Calculated properties

[MS-PBEl] Ni6AlSi (space group P4/mmm): volume = 11 Å³ per atom
[SevenNet-l3i5 (machine-learned potential)] orthorhombic Rb2Pd3Se4 (space group Fmmm): shear modulus (Hill average) = 3.58 GPa, Young's modulus (Hill average) = 9.97 GPa, Poisson's ratio (Hill average) = 0.392, longitudinal speed of sound in a polycrystal = 1.983 km/s, transverse speed of sound in a polycrystal = 0.836 km/s, elastic Debye temperature = 91.55 K [measured: Rb2Pd3Se4 (orthorhombic Fddd, layered kagome): Debye temperature = 143 K (calorimetric, thermal-relaxation calorimetry)]
[vdW-DF-C09] monoclinic Ag2ZnSiS2Te2 (space group C2): formation energy = -0.3 eV per atom
[GW (G₀W₀@HSE06)] In2GaAlSb4 (space group Cm): calculated band gap = 0.8 eV
[r2SCAN] hexagonal Ti3RhAl3Sn2 (space group P-62m), fixed Sc3RhAl3Sn2 cell: density of states within about 0.2 eV of the Fermi level = 0.596 states/eV per atom, spin polarisation near the Fermi level = 46.57 %, largest spin moment on one atom = 0.855 μB
[PBEsol] tetragonal TiMoN (space group P4/mmm): lowest optical phonon at the zone centre (negative if imaginary) = 221.2 cm⁻¹
[PET-OMat-S+D3(BJ) (machine-learned potential)] rhombohedral ordered Cd0.75Zn0.25Se (space group R3m), at 1 gigapascals: lowest optical phonon at the zone centre (negative if imaginary) = 24.91 cm⁻¹
[WC] trigonal Na2CdTe2 (space group P3m1): calculated band gap = 0.5 eV
[PET-OMat-S (machine-learned potential)] tetragonal VNiPt2 (space group P4/mmm) (remark: without LO-TO splitting): highest zone-center phonon frequency = 213 cm⁻¹
[r2SCAN] orthorhombic Cs2PdS2 (space group Immm): lowest optical phonon at the zone centre (negative if imaginary) = 44.65 cm⁻¹, mean electronic relative permittivity = 5.383, long-wavelength refractive index (mean over directions) = 2.320
[r2SCAN] monoclinic ordered InP0.25As0.75 (space group Pm): density = 5.340 g/cm³, mean distance to the nearest neighbour = 2.603 Å, lattice constant a = 7.023 Å, lattice constant b = 4.277 Å, lattice constant c = 7.402 Å, β of the conventional cell = 90.01 °
[evGW0@r2SCAN] monoclinic NaLiCdO2 (space group C2/m), +2.25% (001) biaxial strain, out-of-plane dimension fixed: calculated band gap = 2.7 eV
[r2SCAN+D3(BJ)] Bi2S2Te (space group C2/m), +1.5% uniaxial strain along [100]: lowest optical phonon at the zone centre (negative if imaginary) = 43.77 cm⁻¹
[r2SCAN] YScAuAg (space group F-43m): volume = 22 Å³ per atom
[OFR2] ZrSn2O6 (space group P-31m): mean electron effective mass = 0.37 electron masses
[PET-OMAD-S (machine-learned potential)] orthorhombic ScVO4 (space group Cmcm): bulk modulus = 84 GPa [measured: ScVO4 (zircon, I41/amd): bulk modulus = 178 GPa (300 K, high-pressure powder XRD)]
[r2SCAN+D3(BJ)] rhombohedral ZrTe2 (space group R-3m): density of states within about 0.2 eV of the Fermi level = 0.213 states/eV per atom, mean Fermi velocity = 4.290 10⁵ m/s
[PBEsol] cubic Ta2NbRu (space group Fm-3m): electron-phonon coupling constant λ = 0.272, electrons' mean free path at 300 K = 11.32 nm
[HSE06] hexagonal CaBi (space group P63/mmc): volume = 35 Å³ per atom
[PET-OMat-S (machine-learned potential)] orthorhombic PbSiC (space group Imm2): formation energy = 0.9 eV per atom
[PET-OMat-S (machine-learned potential)] tetragonal Ag3InSb2 (space group I4/mmm) (remark: without LO-TO splitting): highest zone-center phonon frequency = 159 cm⁻¹
[GLLB-SC] Pb2SrS3 (space group P-3m1): mean electron effective mass = 0.30 electron masses
[PBEsol] tetragonal CaPtZn2 (space group P4/mmm): elastic constant C33 = 115.4 GPa, elastic constant C44 = 28.81 GPa, Drude plasma energy (mean over directions) = 6.667 eV, Drude plasma energy (in the basal plane) = 6.610 eV, Drude plasma energy (along c) = 6.778 eV, resistivity times mean free path, ρλ (mean over directions) = 10.11 10⁻¹⁶ Ω m²
[HSE03] tetragonal TaPd2Ni (space group P4/mmm), -3.6% (001) biaxial strain, out-of-plane dimension fixed: net magnetic moment = 0.3 μB per atom